Calculations on InGaZnO₄ (IGZO) (space group R3m, rhombohedral) with LAK yield a computed minimum direct energy gap of 1.955 eV. Measurements on InGaZnO4 (R-3m) find a band gap of 3.27 eV (powder, optical gap).
Calculations on Na2TaNbO6 (space group P4/mmm) (-2% biaxial strain in the (001) plane) with HSE06@PBE yield a computed minimum direct energy gap of 3.922 eV.
With DFT (LDA), we obtain for MoWSe4 (space group P-6m2) a computed minimum direct energy gap of 1.400 eV. Experiment gives MoWSe4 (alloy, P63/mmc) a smallest direct gap of 1.56 eV (optical absorption at room temperature).
With HSE06@PBE, we obtain for ordered Hf₀.₂₅Zr₀.₇₅O₂ (space group I-42m, tetragonal) (at 3 GPa) a computed minimum direct energy gap of 6.173 eV.
Calculations on SiSSe (space group P1, triclinic) with HSE06@PBE yield a computed minimum direct energy gap of 3.580 eV.
Calculations on NaLaZr₂O₆ (space group P4/mmm, tetragonal) with DFT (r2SCAN) yield a computed minimum direct energy gap of 3.914 eV.
With PBE+D3(BJ), we obtain for HfSnSSe₃ (space group P3m1, trigonal) (-1.5% biaxial strain in the (0001) plane) a computed minimum direct energy gap of 0.839 eV.
Calculations on YInGaN₃ (space group C2/m, monoclinic) (on the lattice of YInAlN3) with DFT-PBEsol yield a computed minimum direct energy gap of 1.040 eV.
With DFT-PBEsol, we obtain for CdTe (cadmium telluride) a computed minimum direct energy gap of 0.645 eV. Experiment gives it a band gap of 1.5 eV (bulk).
Calculations on a 2D sheet of BiSbS₃ with HSE06@PBE yield a computed minimum direct energy gap of 1.686 eV.
Calculations on CaTiO₂S (space group P3m1, trigonal) (on the lattice of CaTiO2Se) with hybrid DFT (HSE06) yield a computed minimum direct energy gap of 2.770 eV.
With HSE06@PBE, we obtain for Zr3GeO8 (space group Amm2) a computed minimum direct energy gap of 4.297 eV.